Cd5Hg2Se7 (R3m) was studied in PBEsol+D3, where its calculated VBM–CBM gap equals 0.00 eV.

barium zirconium oxide (BaZrO₃) (I4/mcm, No. 140) was studied in DD-PBE0, where its calculated VBM–CBM gap equals 5.05 eV. As measured, BaZrO3 (perovskite, Pm-3m) has a band gap of 5.0 eV (powder, optical spectroscopy).

Within r2SCAN, CoFeAs (F-43m) (remark: doubtful) is found to have a theoretical density of 7.785 g/cm³, an average nearest-neighbor distance of 2.360 angstrom, a cell length a of 5.450 angstrom and a ⟨d⟩ from the Fe site to its 4 NNs of 2.360 angstrom.

Within MS0, MgLaCu₂Sb₂ (P3̄m1, No. 164) is found to have an electronic density of states near the Fermi level (within about 0.2 eV) of 0.343 states/eV per atom.

Within r2SCAN+SOC, Ba₂SrY₃Ag₃In₃ (Imm2, No. 44) is found to have an electronic density of states near the Fermi level (within about 0.4 eV) of 0.651 states/eV per atom.

Ba₂HfO₄ (I4/mmm, No. 139) (+0.5% (110) biaxial strain) was studied in HSE06@PBE, where its calculated direct band gap equals 5.172 eV.

Within HSE06+D3, LuHI₂ (P6₃/mmc, No. 194) (uniaxial [112̄0] strain of +1.6%, laterally clamped) is found to have an average nearest-neighbor distance of 2.658 angstrom, a shortest I–X distance (X in the first shell) of 3.068 angstrom and a distance from iodine to the furthest atom in its first coordination sphere of 3.083 angstrom.

Within SevenNet-l3i5 (machine-learned potential), V₆NiPd (Pm3̄, No. 200) is found to have a V/N of 13.4 Å3/atom.

zinc blende beryllium selenide (F4̄3m, No. 216) ((111) plane strained biaxially by -3%, remaining dimensions unchanged) was studied in LDA, where its hole effective mass (harmonic mean over directions) equals 0.338 m_e.

Zn₂CdTe₃ (Cmc2₁, No. 36) was studied in r2SCAN, where its electron band mass equals 0.11 m_e.

Within PBEsol, Pb3Cd2S5 (I4/mmm) (-0.75% biaxial strain in the (100) plane) (remark: doubtful) is found to have an electron band mass of 0.24 m_e.

InAl₅P₂As₄ (P3m1, No. 156) (1.5 GPa) was studied in SCAN, where its calculated VBM–CBM gap equals 0.90 eV.